DFT results

Experiment gives FeCO3 (R-3c) a formation enthalpy of -1.535 eV/atom (298 K). According to DFT-PBE, siderite (FeCO3) (R-3c) (remark: doubtful: it includes the strain energy of another functional's geometry) has a formation energy of -1.19 eV/atom.
In the lab, PbTiO3 (P4mm) shows a formation enthalpy of -286.5 kcal/mol (distorted CaTiO3 type, 298 K). According to DFT-PBE, tetragonal PbTiO3 (P4mm, no. 99) (remark: doubtful: it relaxed to a cell whose proportions differ from the given one's by over 8%) has a formation energy of -2.29 eV/atom.
According to DFT (LDA), YSc2In2N5 (Imm2, no. 44) has a formation energy of -1.26 eV/atom.
In the lab, NiSi (Pnma) shows a formation enthalpy of -86.3 kJ/mol. According to DFT-PBEsol, B20 NiSi (remark: doubtful: it includes the strain energy of another functional's geometry) has a formation energy of -0.48 eV/atom.
According to SevenNet-0+D3(BJ) (machine-learned potential), HfGeO4 (I41/a) has a formation energy of -2.74 eV/atom.
According to SCAN, ordered In0.5Ga0.5S (P4/mmm, no. 123) has a formation energy of -0.44 eV/atom.
According to SevenNet-0 (machine-learned potential), LaLuCO (R3m, no. 160) has a formation energy of -1.66 eV/atom.
At the PBE+U level, CdMn2GeO5 (P4/nmm, no. 129) shows a formation energy of -1.89 eV/atom.